When double perovskite Rb2KScF6 (Fm-3m, No. 225) is calculated with r²SCAN, the V/N is 18.4 Å³ per atom. As measured, it has a volume of 18.34 Å³/atom (300 K, diffraction). When tetragonal Rb2NaMnF6 (I4/mmm, No. 139) is calculated with r2SCAN+U (remark: the magnetic order is undecided), the maximum on-site magnetic moment is 3.30 μ_B, the saturation magnetic polarisation J_s is 0.31 T and the min(E_non-FM) − E_FM is 0.0 meV per magnetic atom. When Cs7GdO5 (F-43m) is calculated with GGA-PBE, the crystallographic density D_x is 3.53 g/cm3, the signed distance to the hull of all other phases (positive above) is 98 meV atom⁻¹ and the crystal binding energy relative to isolated atoms is 3.24 eV atom⁻¹. When tetragonal Cs2KZrF6 (I4/mmm, No. 139) is calculated with r²SCAN, the V/N is 20.4 Å³ per atom. When orthorhombic Li7Cr3O10 (Fddd, No. 70) is calculated with r²SCAN, the maximum on-site magnetic moment is 1.65 μ_B, the saturation magnetic polarisation J_s is 0.35 T and the min(E_non-FM) − E_FM is 4.8 meV per magnetic atom. When orthorhombic Tb3Ni3Ga2 (Cmcm, No. 63) is calculated with GGA-PBE, the crystallographic density D_x is 8.68 g/cm3, the signed distance to the hull of all other phases (positive above) is 39 meV atom⁻¹ and the DOS at E_F is 0.83 per eV per atom. When CeZnPO (R-3m) is calculated with r2SCAN+rVV10, the crystallographic density D_x is 5.91 g/cm3, the signed distance to the hull of all other phases (positive above) is -77 meV atom⁻¹ and the crystal binding energy relative to isolated atoms is 5.16 eV atom⁻¹. When hexagonal SrZn2 (P-62m, No. 189) is calculated with r²SCAN, the magnetic moment per atom is 0.08 Bohr magnetons per atom. When tetragonal K2NiO2 (I4/mmm, No. 139) is calculated with r²SCAN, the calculated smallest direct gap is 2.00 eV. We ran r2SCAN+U, at the ground state's structure on cubic Ba2InTaO6 (Fm-3m, No. 225) and found that its predicted position of the Eu(II) 5d state below the host CB edge is 0.43 eV. When rhombohedral TlOH (R-3m, No. 166) is calculated with rev-vdW-DF2, the enthalpy of formation is -0.83 eV atom⁻¹. Experimentally, TlOH (phase not stated) has a formation enthalpy of -238.1 kJ/mol (298 K). When triclinic KLi2MnF6 (P-1, No. 2) is calculated with r2SCAN+U, the V/N is 13.1 Å³ per atom.